Simulation summary

* HoY3O6 in No. 206: r²SCAN+rVV10 volume 14.8 Å³ per atom
* MgAl2GeN4 in Pc: HSE volume 11.0 Å³ per atom
* ZrTa2C2 in No. 71: r²SCAN+rVV10 volume 13.8 Å³ per atom
* Sc3P2S in Immm: r²SCAN volume 18.4 Å³ per atom
* KCa7Sn4Se16 in No. 12: HSEsol volume 28.7 Å³ per atom
* Cu16Ga15MoSe24S8 in No. 1: r²SCAN volume 21.0 Å³ per atom
* Sr2Bi2S5 in P-3m1: r²SCAN volume 27.4 Å³ per atom
* Bi2MgO5 in Pbca: HSE volume 13.9 Å³ per atom
* PtB in R-3m: r²SCAN+D4 volume 11.5 Å³ per atom; vs measured: PtB (P63/mmc): volume 9.91 Å³/atom (diffraction)
* CuAlTeSe in No. 9: r²SCAN+rVV10 volume 24.1 Å³ per atom
* In2Cr3O8 in No. 12: r²SCAN volume 11.1 Å³ per atom
* Na2ICl in R-3m: r²SCAN+rVV10 volume 27.0 Å³ per atom